Computed values

HSE06 hybrid DFT gives SnO$_2$ in I$\bar{4}$2d an elastic constant C33 of 22.11 GPa, an elastic constant C44 of 7.53 GPa, a Poisson's ratio (Hill average) of 0.282, a longitudinal speed of sound in a polycrystal of 2.755 km/s, a transverse speed of sound in a polycrystal of 1.518 km/s and an elastic Debye temperature of 176.4 K. Experimentally, SnO2 (P42/mnm) has a Debye temperature of 555 K (single crystal, from elastic constants, from ultrasonic elastic constants). Experimentally, SnO2 (rutile, P42/mnm) has a Poisson's ratio of 0.294 (298 K, Hill average from single-crystal constants, ultrasonic pulse), a longitudinal speed of sound of 7.02 km/s and a transverse speed of sound of 3.84 km/s.
DFT (PBEsol) gives LaKSeTe in R3m an elastic constant C33 of 42.47 GPa, an elastic constant C44 of 18.62 GPa, a Poisson's ratio (Hill average) of 0.255, a longitudinal speed of sound in a polycrystal of 3.411 km/s, a transverse speed of sound in a polycrystal of 1.955 km/s and an elastic Debye temperature of 198.9 K.
HSE06 hybrid DFT gives Ta4AlSn in I422 an elastic constant C33 of 305.3 GPa, an elastic constant C44 of 127.6 GPa, a Poisson's ratio (Hill average) of 0.304, a longitudinal speed of sound in a polycrystal of 4.784 km/s, a transverse speed of sound in a polycrystal of 2.538 km/s and an elastic Debye temperature of 321.3 K.
r2SCAN meta-GGA gives Ba5As2OSe in P4/mmm an elastic constant C33 of 75.18 GPa, an elastic constant C44 of 19.54 GPa, a Poisson's ratio (Hill average) of 0.256, a longitudinal speed of sound in a polycrystal of 3.771 km/s, a transverse speed of sound in a polycrystal of 2.161 km/s and an elastic Debye temperature of 219.2 K.
r2SCAN meta-GGA gives Pd15AgSn4 in P4/mmm an elastic constant C33 of 204.0 GPa, an elastic constant C44 of 65.51 GPa, a Poisson's ratio (Hill average) of 0.370, a longitudinal speed of sound in a polycrystal of 4.464 km/s, a transverse speed of sound in a polycrystal of 2.028 km/s and an elastic Debye temperature of 270.6 K.
r2SCAN meta-GGA gives Ta6FeSb2 in P-62m an elastic constant C33 of 265.4 GPa, an elastic constant C44 of 74.01 GPa, a Poisson's ratio (Hill average) of 0.331, a longitudinal speed of sound in a polycrystal of 4.543 km/s, a transverse speed of sound in a polycrystal of 2.283 km/s and an elastic Debye temperature of 291.4 K.
r2SCAN meta-GGA predicts that Hf$_2$Co$_3$Si in P6$_3$/mmc has an elastic constant C33 of 382.0 GPa, an elastic constant C44 of 65.98 GPa, a Poisson's ratio (Hill average) of 0.288, a longitudinal speed of sound in a polycrystal of 5.454 km/s, a transverse speed of sound in a polycrystal of 2.978 km/s and an elastic Debye temperature of 416.7 K.
r2SCAN meta-GGA predicts that Mo$_5$W$_4$Al in P4/mmm (on the lattice of Ta5W4Al) has an elastic constant C33 of 282.1 GPa, an elastic constant C44 of 72.94 GPa, a Poisson's ratio (Hill average) of 0.305, a longitudinal speed of sound in a polycrystal of 4.989 km/s, a transverse speed of sound in a polycrystal of 2.642 km/s and an elastic Debye temperature of 343.4 K.